{"formula": "TbAs (terbium arsenide)", "sg": "No. 225", "case": "uniaxial strain ε = -0.5% along [110]", "observed": "unstrained TbAs (Fm-3m): ordered moment = 7.7 μB (powder, for Tb, neutron diffraction)", "xc": "r²SCAN", "remark": "doubtful: the cell isn't fully relaxed", "near-Fermi-level density of states (DOS, window half-width ≈ 0.2 eV) [states/eV per atom]": 0.061, "spin polarisation of the electronic states near the Fermi level [%]": 60.58, "highest spin magnetic moment among all atomic sites [Bohr magnetons]": 5.829, "total energy per atom referenced to zero strain [meV per atom]": 1.497, "uniaxial stress (+ tensile, − compressive) [GPa]": -1.458}
{"formula": "HfCrCN", "sg": "No. 160", "case": "in the unit cell of HfWCN", "xc": "vdW-DF-cx", "near-Fermi-level density of states (DOS, window half-width ≈ 0.2 eV) [states/eV per atom]": 0.457, "average Fermi velocity [10⁵ m/s]": 2.946, "spin polarisation of the electronic states near the Fermi level [%]": 57.67, "highest spin magnetic moment among all atomic sites [Bohr magnetons]": 2.538}